Simulation summary

When diopside (CaMgSi2O6) (pH: 7) is calculated with a Pourbaix diagram (r2SCAN, with tabulated energies of ions and oxides), the ΔG_pbx (pH 7, 1.23 V) is 0.11 eV atom⁻¹, the atomic fraction lost to dissolution or gas evolution at pH 7 and 1.23 V (excluding O and H) is 100 % and the V(O-containing solid products)/V(parent) at pH 7, E = 1.23 V is 0.0. When CuHg2InS4 in Pmn21 is calculated with DFT-r2SCAN, the lowest formation energy of an A_B + B_A antisite defect pair is 0.18 eV. We ran r2SCAN+rVV10 on Na2HgSiTe4 in I-4 and found that its volume is 34 Å³ per atom. When InS in R-3m, No. 166 is calculated with DFT-HSE06, the calculated band-gap energy is 1.6 eV. In the lab, InS (orthorhombic, Pnnm) shows a band gap of 1.9 eV. When Cu2GaTe3 in Cc, No. 9 is calculated with r2SCAN+rVV10, the volume is 26 Å³ per atom. We ran learned potential, on a structure that it relaxed and DFT didn't on Ta2SiC(0001) surface in P6_3/mmc, No. 194 and found that its E_ads of CO (MLIP energy and geometry, no DFT relaxation) is -2.09 eV. We ran DFT-r2SCAN on Ba2Pd8As in Amm2, No. 38 and found that its volume is 20 Å³ per atom. When LaGeS3(100) surface in P2_1/c, No. 14 is calculated with r2SCAN+rVV10, the ionisation potential from a semi-local functional is 5.79 eV and the electron affinity χ from a semilocal functional is 3.54 eV. When MnPt6Sb in Fm-3m, No. 225 is calculated with DFT-r2SCAN, the magnetic moment per atom is 0.0 μB/atom. When Sc5ZrCu4 in P4/mmm, No. 123 is calculated with DFT-r2SCAN, the lowest formation energy of an A_B + B_A antisite defect pair is 0.17 eV. We ran r2SCAN+rVV10 on BaGa in R-3m, No. 166 and found that its shear modulus μ is 10 GPa and its modulus of elasticity in tension is 25 GPa. When N_i in orthorhombic Zr3N4 is calculated with r2SCAN, against HSE06's band edges, the donor energy level below the bottom of the conduction band is 0.94 eV, the acceptor level above the VBM is 1.05 eV and the deepest defect transition level, from the nearer of the VBM and CBM is 0.94 eV. When Ti2SnO6 in P-31m, No. 162 is calculated with DFT-r2SCAN, the elongation of the Wulff shape is 1, the equilibrium crystal shape (ECS) flatness is 1.22, the relative area of the most exposed facet family in the Wulff construction is 73 %, the weighted surface energy γ̄ (Wulff shape) is 0.98 J m⁻², the formation energy ΔE_f for a 5 nm crystallite is -2.720 eV atom⁻¹ and the equilibrium morphology sphericity is 0.92. When Mg2GeO4 in Fd-3m (ion: Cu, by: interstitial, directions: 1) is calculated with r2SCAN+U (on a learned potential's structures, which DFT didn't relax again where its forces were small, with any size correction from that potential's own relaxations), the copper interstitial migration energy along the most favorable pathway is 0.201 eV. We ran DFT-r2SCAN on Heusler Co2FeSi and found that its surface energy γ of the lowest-energy face in its most stable termination is 2.12 J m⁻² and its Φ (lowest-energy face, lowest-energy termination) is 4.76 eV. We ran DFT-r2SCAN on Ba2InIrO6 in P-3m1, No. 164 and found that its E_form is -2.0 eV atom⁻¹.